Q: What does revTPSS give for W2IrNi (space group P4/mmm, #123) (in the unit cell of W2IrRh)?
A: The density of states N(E) averaged over approximately E_F ± 0.2 eV is 0.868 states/eV per atom and the mean carrier speed at the Fermi energy is 3.923 10⁵ m/s.

Task: estimate the DFT (PBEsol) result for AuPd5As (space group P4/mmm, #123).
Answer: bulk modulus B_0 182 GPa

Task: estimate the DFT-LDA result for In2Al2SbAs3 (space group P-4m2, #115) (-1.5% [001] uniaxial strain).
Answer: strain energy per atom 0.981 meV/atom and stress along the uniaxial loading direction (positive for tension) -0.784 GPa

Task: estimate the DFT (PBEsol) result for YAlSn (space group P-6m2, #187).
Answer: formation energy per atom -0.50 eV/atom

Q: What does r2SCAN meta-GGA give for Cd2Al (space group Cmmm, #65) (in the unit cell of Zn2Al)?
A: The density of states N(E) averaged over approximately E_F ± 0.2 eV is 0.272 states/eV per atom.

Task: estimate the DFT (PBEsol) result for MgCd5Te6 (space group C222, #21) (strained +3% in shear between [010] and [001]).
Answer: strain energy per atom 1.818 meV/atom and shearing stress 0.571 GPa

Q: What does optPBE-vdW give for BC8 Si?
A: The lowest zone-center optical phonon frequency (negative if imaginary) is 166.6 cm-1.

Task: estimate the DFT (PBEsol) result for KNaAg2Se2 (space group P-3m1).
Answer: theoretical band gap E_g 0.00 eV

Q: What does r2SCAN meta-GGA give for AlN (space group F-43m) (+2% biaxial strain in the (001) plane, other dimensions held)?
A: The strain energy per atom is 11.33 meV/atom and the mean in-plane stress σ_∥ (positive = tensile) is 8.751 GPa.

Task: estimate the DFT (PBEsol) result for FrBaF3 (space group R3c, #161).
Answer: m_e* 0.42 m_e

Task: estimate the DFT (PBEsol) result for NbMo2Al9 (space group Fmmm, #69).
Answer: density of states N(E) averaged over approximately E_F ± 0.4 eV 0.404 states/eV per atom

Q: What does DFT (PBEsol) give for AuCuBr6 (space group R-3, #148)?
A: The shear modulus (VRH average) is 8.21 GPa, the Hill-averaged Young's modulus is 21.77 GPa, the single-crystal elastic constant C11 is 28.35 GPa, the single-crystal elastic constant C12 is 9.54 GPa, the single-crystal elastic constant C13 is 22.03 GPa and the single-crystal elastic constant C33 is 44.11 GPa.

Task: estimate the DFT (PBEsol) result for Ga2NP (space group R3m, #160) (+2% [1-100] uniaxial strain).
Answer: c 17.44 angstrom, crystal density 4.879 g/cc, average distance from each atom to its closest neighbor 2.064 angstrom, shortest P–X distance (X in the first shell) 2.258 angstrom, distance from phosphorus to the furthest atom in its first coordination sphere 2.345 angstrom and average transverse strain -0.526 %

Experiment gives Al0.6Ga0.4N (alloy, wurtzite, P63mc) a band gap of 4.72 eV (film, 295 K, optical transmission).
Q: What does DD-r2SCANH give for Ga2Al3N5 (space group I4/mmm)?
A: The theoretical band gap E_g is 3.86 eV.

Q: What does DFT (PBEsol) give for GaAl3N4 (space group P3m1, #156)?
A: The atomic volume is 10.7 A^3/atom.

Q: What does DFT (PBEsol) give for MgPbSn2Te4 (space group P2/m, #10)?
A: The atomic volume is 30.6 A^3/atom.

Q: What does r2SCAN meta-GGA give for In5P3As2 (space group C2)?
A: The mean distance d_avg of the 4 nearest atoms from the In site is 2.592 angstrom.

Task: estimate the r2SCAN meta-GGA result for Mg2ZnAsClI2 (space group Pm, #6).
Answer: formation energy per atom -1.09 eV/atom

Task: estimate the DFT-LDA result for MgC2 (space group P4_2/mnm, #136) (under biaxial strain of +0.5% in the (001) plane).
Answer: strain energy per atom 0.356 meV/atom and mean in-plane stress σ_∥ (positive = tensile) 1.229 GPa

Task: estimate the TASK result for Al3GaP4 (space group Amm2, #38).
Answer: theoretical band gap E_g 2.15 eV

Task: estimate the DFT-LDA result for TiMnRhGe (space group F-43m, #216).
Answer: bulk modulus B_0 243 GPa

Task: estimate the r2SCAN meta-GGA result for AgAlSe2 (space group P3m1, #156) (-0.75% [1-100] uniaxial strain) (remark: without LO-TO splitting).
Answer: highest optical phonon frequency at Γ 364 cm-1

Task: estimate the optB88-vdW result for SrRuRhAs2 (space group I-4m2).
Answer: bulk modulus B_0 85 GPa

Task: estimate the N12 result for Na2BaSrBi2 (space group P-4m2).
Answer: single-crystal elastic constant C13 12.37 GPa, single-crystal elastic constant C33 36.46 GPa, single-crystal elastic constant C44 7.53 GPa, Voigt-Reuss-Hill Poisson ratio ν_VRH 0.301, aggregate compressional wave velocity V_P 2.648 km s⁻¹ and v_t (polycrystal) 1.413 km s⁻¹

Task: estimate the HSE06 hybrid DFT result for HfTaMo2 (space group P4/mmm, #123).
Answer: formation energy per atom -0.01 eV/atom

Q: What does DFT (PBEsol) give for InGa2B2N5 (space group R3m, #160) (under 1.5 GPa)?
A: The atomic volume is 9.8 A^3/atom.

Task: estimate the DFT (PBEsol) result for In3GaS4 (space group Pm, #6) (remark: doubtful).
Answer: lattice parameter a 4.420 angstrom

Q: What does DFT-LDA give for Mg3Ge2CN6 (space group C2/m, #12) (remark: doubtful: it includes the strain energy of another functional's geometry)?
A: The formation energy per atom is -0.45 eV/atom.

Q: What does PET-OMAD-S (machine-learned potential) give for IrPd (space group P-6m2, #187)?
A: The formation energy per atom is 0.15 eV/atom.

Task: estimate the evGW0+BSE result for CuBC4N4 (space group P-43m, #215) (-1.5% [001] uniaxial strain).
Answer: lowest direct exciton binding energy 1.570 eV, lowest dipole-allowed exciton energy 4.386 eV and BSE refractive index at 589 nm 1.812

Q: What does DFT (PBEsol) give for Ba2SrMg (space group P4/mmm, #123) (in the unit cell of Ba2SrZn)?
A: The resistivity ρ at 300 K is 84.9 uOhm cm.

Q: What does optB88-vdW give for SrPtZnAl2 (space group I4mm, #107)?
A: The density of states N(E) averaged over approximately E_F ± 0.2 eV is 0.535 states/eV per atom.